Simulation summary

1. K10Nb10O45V6 (space group P-3m1, #164): r²SCAN+rVV10 formation energy -2.72 eV/atom
2. InLaTl (space group P63/mmc, #194), no spin: DFT-r2SCAN calculated band gap 0.00 eV
3. Al6CoNi (space group Pmc21, #26): DFT-r2SCAN density 4.08 g/cm³, energy above competing phases 18 meV/atom, cohesive energy 4.24 eV/atom, states at Fermi level 0.36 per eV per atom
4. CClLa2N3 (space group Cmmm, #65): the RPA on the volume (on PBEsol's orbitals) volume by the RPA 18.07 Å³ per atom; vs experimental value: volume 18.23 Å³/atom (293 K, diffraction)
5. Li4PbZn3 (space group I-42d, #122): DFT-r2SCAN formation energy -0.27 eV/atom
6. potassium magnesium carbonate (K2Mg(CO3)2) (space group R-3m, #166), no spin: DFT-r2SCAN density 2.80 g/cm³, cohesive energy 5.30 eV/atom; vs experimental value: K2Mg(CO3)2 (R-3m): density 2.671 g/cm³ (single crystal)
7. I4LuS4Y3 (space group Cmm2, #35): r²SCAN+rVV10 net magnetic moment 0.00 μB/atom
8. LiTlS2 (space group I-42d): r²SCAN+rVV10 density 4.91 g/cm³, energy above competing phases -18 meV/atom, cohesive energy 3.28 eV/atom
9. LuFe8Co4 (space group I4/mmm): DFT-PBE formation energy -0.07 eV/atom
10. Na2O6RuTa (space group P21/c, #14): DFT-r2SCAN density 6.29 g/cm³, cohesive energy 5.48 eV/atom
11. Li3ZnAlS4 (space group C2221): r²SCANh calculated band gap 4.45 eV
12. Cs5GdS4 (space group P42/nmc, #137): DFT-PBE largest atomic moment 6.89 μB, magnetisation 0.18 T, lead of parallel spins over the best other order 0.0 meV per magnetic atom
13. LaRuGe (space group P4/nmm): DFT-r2SCAN bulk modulus 73 GPa
14. CoMnO(AsO4) (space group C2/c): PBE+U density 4.54 g/cm³
15. CeFe5Rh10 (space group I4/mmm): DFT-r2SCAN net magnetic moment 0.00 μB/atom
16. Be4WN4 (space group R3m): DFT-PBE density 6.52 g/cm³, energy above competing phases -14 meV/atom, cohesive energy 5.84 eV/atom
17. C2TaW (space group P63/mmc, #194): DFT-r2SCAN volume 10.7 Å³/atom
18. Bi2KO4Rb (space group C2, #5): DD-RSH-CAM with spin-orbit coupling calculated band gap 3.96 eV
19. Li13Ga5 (space group Amm2): DFT-PBE volume 15.9 Å³/atom
20. CsCl-type InLa (space group Pm-3m, #221): DFT-r2SCAN net magnetic moment 0.00 μB/atom
21. HfLuNbO6 (space group C2/c, #15): r²SCANh calculated least direct gap 5.12 eV, density 8.67 g/cm³, energy above competing phases 24 meV/atom
22. K5Na7O6 (space group P1), no spin: DFT-r2SCAN density 2.33 g/cm³, cohesive energy 2.83 eV/atom
23. Ca5P4Sr (space group P-3m1, #164): DFT-HSE06 calculated band gap 2.24 eV
24. As4ClCsO6 (space group R3m, #160): r²SCAN+rVV10 density 3.85 g/cm³, energy above competing phases 29 meV/atom, cohesive energy 4.08 eV/atom
25. Rb2NaYF6 (space group I4/m): r²SCAN+rVV10 formation energy -3.62 eV/atom
26. Sc4TiNi2Si (space group Ima2): DFT-PBE density 4.25 g/cm³, energy above competing phases 72 meV/atom, cohesive energy 4.94 eV/atom, states at Fermi level 1.07 per eV per atom
27. Gd3PSe3 (space group R3c, #161): DFT-PBE calculated least direct gap 0.77 eV
28. lead selenite (PbSeO3) (space group P41, #76): DFT-r2SCAN volume 16.2 Å³/atom; vs experimental value: PbSeO3 (P21/m): volume 15.93 Å³/atom (diffraction)
29. LiPtScSn (space group F-43m, #216): DFT-HSE06 calculated least direct gap 1.77 eV
30. F6MnRb (space group P-1, #2): DFT-r2SCAN net magnetic moment 0.00 μB/atom
31. Ag9MnO2 (space group P-3m1, #164): DFT-r2SCAN calculated band gap 0.00 eV
32. MnSi3Ti4 (space group I4/mcm, #140): DFT-r2SCAN volume 14.5 Å³/atom